DFT results

We ran r2SCAN meta-GGA on pyrite-type LiO2 (at 10 GPa) and found that its computed band gap is 0.00 eV.
We ran r2SCAN meta-GGA on monoclinic strontium magnesium titanium oxide SrMg2Ti2O7 (Cm) and found that its computed band gap is 2.53 eV.
We ran AM05 on tetragonal vanadium cobalt nickel silicide V2CoNiSi2 (P-4m2) (-0.5% biaxial strain in the (001) plane) and found that its computed band gap is 0.00 eV.
When cubic La2SbSe (Fd-3m) (+2.4% biaxial strain in the (001) plane) is calculated with sX-LDA, the computed band gap is 0.00 eV.
We ran HSE06 hybrid DFT on Si2H2Cl4 (P21/c) (+0.5% uniaxial strain along [001]) and found that its computed band gap is 5.80 eV.
We ran PBEsol+DMFT on TiMnPdCd (Pmmm) and found that its computed band gap is 0.00 eV.
We ran r2SCAN meta-GGA on trigonal intermetallic Fe5Sn (P-3m1) (-3% biaxial strain in the (0001) plane) and found that its computed band gap is 0.00 eV.
When tetragonal iron cobalt silicide Fe3Co4Si (I4/mmm) is calculated with DFT-LDA, the computed band gap is 0.00 eV.
When orthorhombic intermetallic IrPdNi5 (Imm2) is calculated with DFT (PBEsol), the computed band gap is 0.00 eV.
When tetragonal MgNa2SiSe4 (I-42m) is calculated with r2SCAN meta-GGA, the computed band gap is 2.00 eV.
When unstrained SnTe (rock salt) is measured, the band gap is 0.18 eV (300 K, direct). We ran r2SCAN meta-GGA on orthorhombic tin telluride SnTe (Pnma) (-0.5% uniaxial strain along [010]) and found that its computed band gap is 0.34 eV.
We ran GFN1-xTB (tight binding) on rhombohedral Ge2SiC (R-3m) and found that its computed band gap is 0.00 eV.
When RhSb2 (P21/c) (+2.4% uniaxial strain along [100], other dimensions held) is calculated with r2SCAN meta-GGA, the computed band gap is 0.00 eV.
When Ga2Te5 (I4/m) is measured, the smallest direct gap is 1.36 eV (film, optical absorption corrected for scattering). We ran DFT (PBEsol) on monoclinic gallium telluride Ga2Te5 (C2/m) and found that its computed band gap is 0.00 eV.
When MgMnSi (P4/nmm) is calculated with DFT (PBEsol), the computed band gap is 0.00 eV.
When HfSnPtS6 (P-31m) is calculated with r2SCAN+rVV10, the computed band gap is 1.66 eV.
When monoclinic Zn2Cd3SeTe4 (Cm) is calculated with GW (G₀W₀@r2SCAN), the computed band gap is 1.81 eV.
When Pb5Sn2Se7 (Immm) (Immm order with 43% unlike pairs) is calculated with HSE12s, the computed band gap is 0.26 eV.
We ran rev-vdW-DF2 on TaSn3S4Te4 (Pm) and found that its computed band gap is 0.00 eV.
We ran HSE06 hybrid DFT on rhombohedral manganese aluminum titanium oxide MnAl2TiO6 (R3) (remark: not the ground state) and found that its computed band gap is 3.38 eV.
When rhombohedral KAgC2N2 (R-3m) is calculated with DD-r2SCANH, the computed band gap is 7.22 eV.
We ran rVV10 on monoclinic C6H10S6 (C2) (at 6 GPa) and found that its computed band gap is 1.32 eV.
When hexagonal intermetallic TiZnAl (P6_3/mmc) (+1% uniaxial strain along [1-100]) is calculated with HSE06 hybrid DFT, the computed band gap is 0.00 eV.
When rhombohedral InGa2BAs4 (R3m) is calculated with r2SCAN meta-GGA, the computed band gap is 0.00 eV.
When monoclinic scandium aluminum gallium nitride Sc2AlGaN4 (Pm) is calculated with B1WC, the computed band gap is 3.76 eV.
When trigonal SrTaSbO6 (P312) is calculated with mBJ, the computed band gap is 4.71 eV.
When trigonal intermetallic Ni3Zn2Sn (P-3m1) (+3.6% shear strain between [11-20] and [0001]) is calculated with MGGAC, the computed band gap is 0.00 eV.
When monoclinic LuAgTeSe (P2/m) is calculated with HSEsol, the computed band gap is 1.28 eV.
We ran DFT (PBEsol) on tetragonal intermetallic SrMgPd2Hg (I-4m2) and found that its computed band gap is 0.00 eV.
When Cu2SnSe2Te (Imm2) is calculated with HSE06 hybrid DFT (remark: doubtful), the computed band gap is 0.53 eV.
We ran HSE06 hybrid DFT on orthorhombic intermetallic Pd2CoNi4 (Imm2) and found that its computed band gap is 0.00 eV.
We ran HSE06 hybrid DFT on orthorhombic CoPtGeSi (Pmc2_1) and found that its computed band gap is 0.00 eV.